Simulation summary

Compound & Symmetry & System & Theory & Cell volume per atom [Å³ per atom] & experimental value \\
\hline
CrWCu2Al2 & P4mm & - & BEEF-vdW & 13.6 & - \\
SnTe2 & R-3m & - & rVV10 & 33.1 & - \\
CoNiAg & I4mm & - & EAM (force field) & 13.4 & - \\
TaW3 & P4/mmm & - & LAK & 16.9 & - \\
In3Ga2As4Sb & R3m & +2% biaxial strain parallel to (0001) & BEEF-vdW & 30.1 & - \\
Ga2PSb & C2/m & - & PET-OMat-S (machine-learned potential) & 20.7 & - \\
wurtzite ZnTe & P6_3mc & - & PET-MAD-S 1.6 (machine-learned potential) & 28.5 & volume 27.59 Å³/atom (diffraction) \\
Be2PbZnTe4 & P3m1 & - & DFT (PBEsol) & 28.1 & - \\
Mg2Pt4Ag2B & I4/mmm & - & DFT-LDA & 14.7 & - \\
RaAlInTe4 & I222 & - & DFT (PBEsol) & 36.5 & - \\
K2AlH5 & P4/mmm & - & PBEsol+D3(BJ) & 14.0 & - \\
BaCaAu2Ag2 & P-3m1 & pressurized to 8 GPa & DFT (r2SCAN) & 22.7 & - \\